{"compound": "InTiIrO6", "space_group": "P4_2nm", "method": "HSE06", "sizes of the largest moments within atomic spheres (Ir) [μB]": 0.86, "sizes of the largest moments within atomic spheres (O) [μB]": 0.16}
{"compound": "orthorhombic lithium hexafluorovanadate(III)", "method": "HSE06", "sizes of the largest moments within atomic spheres (V) [μB]": 1.53}
{"compound": "CoRe2O8·4H2O", "space_group": "P-1", "method": "HSE06", "sizes of the largest moments within atomic spheres (Co) [μB]": 2.64}
{"compound": "Fe5Si3O12", "space_group": "Cc", "method": "HSE06", "sizes of the largest moments within atomic spheres (Fe) [μB]": 4.09, "sizes of the largest moments within atomic spheres (O) [μB]": 0.12}
{"compound": "BaV2MoO8", "space_group": "C2/m", "method": "HSE06", "sizes of the largest moments within atomic spheres (Mo) [μB]": 0.99}
{"compound": "K2UI4Br2", "space_group": "C2/m", "method": "HSE06", "sizes of the largest moments within atomic spheres (U) [μB]": 1.95}
{"compound": "WOF3", "space_group": "C2/m", "method": "HSE06", "sizes of the largest moments within atomic spheres (W) [μB]": 0.37, "sizes of the largest moments within atomic spheres (O) [μB]": 0.16}
{"compound": "Ba2CoO4", "space_group": "Cmcm", "method": "HSE06", "sizes of the largest moments within atomic spheres (Co) [μB]": 3.02, "sizes of the largest moments within atomic spheres (O) [μB]": 0.39, "observed": "Ba2CoO4 (P21/c): ordered moment = 2.69 μB (for Co, at 5 K, by neutron diffraction, on a single crystal)"}
{"compound": "La6AtO12", "space_group": "R-3", "method": "HSE06", "sizes of the largest moments within atomic spheres (O) [μB]": 0.14}
{"compound": "Ag2NiPdF6", "space_group": "P-1", "method": "HSE06", "sizes of the largest moments within atomic spheres (Ni) [μB]": 1.74}
{"compound": "Cr2VO6", "space_group": "P4_2/mnm", "method": "HSE06", "sizes of the largest moments within atomic spheres (Cr) [μB]": 2.11, "sizes of the largest moments within atomic spheres (V) [μB]": 0.34}
{"compound": "NaLiRhCl6", "space_group": "P-31c", "method": "HSE06", "sizes of the largest moments within atomic spheres (Rh) [μB]": 0.65}